First-principles data

compound; space group; measured; theory; remark; result
cubic SrTiO3; Pm-3m, cubic; formation enthalpy = -1671 kJ/mol, or -3.463 eV/atom (298 K, Kubaschewski's thermochemical tables); SCAN; -; formation enthalpy -3.49 eV per atom
Zr2InC MAX phase; P63/mmc, hexagonal; -; optB86b-vdW; -; formation enthalpy -0.78 eV per atom
zircon-type YAsO4; -; -; r²SCAN+D3; -; formation enthalpy -2.66 eV per atom
trirutile-type NiTa2O6; -; -; rev-vdW-DF2; in its own antiferromagnetic order; magnetic moment per atom 0.00 μB per atom
Cs2MgGe3Se8; P212121; -; SCAN; -; formation enthalpy -0.82 eV per atom
calcite-type MnCO3; -; C11 = 224 GPa (Brillouin scattering), C12 = 93 GPa (Brillouin scattering), C13 = 76 GPa (Brillouin scattering); r²SCAN; -; "shear modulus (isotropic average) 47.3 GPa; isotropic modulus of elasticity E 124 GPa; aggregate Poisson's ratio 0.311; c11 216 GPa; c12 91.4 GPa; c13 73.4 GPa"
orthoferrite SmFeO3; -; a = 5.402, b = 5.591, c = 7.711 Å (orthorhombic perovskite, 300 K, Pbnm setting, powder XRD, on the paper's own axes); AM05; -; "a 5.639 angstrom; unit cell dimension b 7.614 angstrom; lattice constant c 5.315 angstrom"
BiTeI; P3m1, trigonal; -; HSE06+D3; -; highest Γ phonon frequency (with NAC) 164 cm^-1
Cs2HfF6; P-3m1, trigonal; -; vdW-DF2; -; computed min. direct gap 7.04 eV
full-Heusler Co2FeSi; -; saturation moment per atom = 1.48 μB (1.8 K, SQUID magnetometry); PBE; -; magnetic moment per atom 1.38 μB per atom
CsBi4Te6; C2/m, monoclinic; volume = 36.49 Å³/atom (293 K, diffraction); r²SCAN; -; atomic volume 38.2 Å3/atom
L12 Cu3Au; Pm-3m; "C11 = 190.7 GPa (single crystal), C12 = 138.3 GPa (fcc, single crystal, ordered); Cu3Au (fcc, Fm-3m): Young's modulus = 114.74 GPa (polycrystal)"; r²SCAN+rVV10; -; "shear modulus (isotropic average) 55.4 GPa; isotropic modulus of elasticity E 150 GPa; aggregate Poisson's ratio 0.354; c11 213 GPa; c12 149 GPa; c13 149 GPa"
hexagonal HfB2; -; formation enthalpy = -80 kcal/mol (298 K); PBEsol; -; formation enthalpy -1.08 eV per atom
orthorhombic Ru2Si3; -; -; revTPSS; -; formation enthalpy -0.70 eV per atom
antifluorite K2O; Fm-3m, cubic; a = 6.44 Å (fluorite, X-ray diffraction); vdW-DF-cx; -; a 6.363 angstrom
helvite (Be3Mn4Si3O12S); -; -; PBE+U; -; "c33 160 GPa; c44 52.4 GPa; c66 52.4 GPa"
Eu3S4; I-43d, cubic; -; vdW-DF3-opt2; -; formation enthalpy -2.12 eV per atom
Heusler Ni2HfAl; Fm-3m, cubic; a = 6.08 Å; revTPSS; -; a 6.017 angstrom
La3LuSe6; Pnnm; -; PBEsol; -; formation enthalpy -1.99 eV per atom
WAl4; Cm, monoclinic; -; r²SCAN0; -; formation enthalpy -0.21 eV per atom
EuRu4Sb12; Im-3; -; RPBE; -; site-resolved spin magnetic moment of Eu 6.83 μB
Ca2CuO3; Immm, orthorhombic; ordered moment = 0.1 μB (for Cu, approximate value); r²SCAN0; -; site-resolved spin magnetic moment of Cu 0.70 μB
HfAg; P4/nmm, tetragonal; -; revTPSS; -; atomic volume 18.8 Å3/atom
tetragonal BiOI; P4/nmm, tetragonal; volume = 24.16 Å³/atom (diffraction); r²SCAN; -; atomic volume 25.7 Å3/atom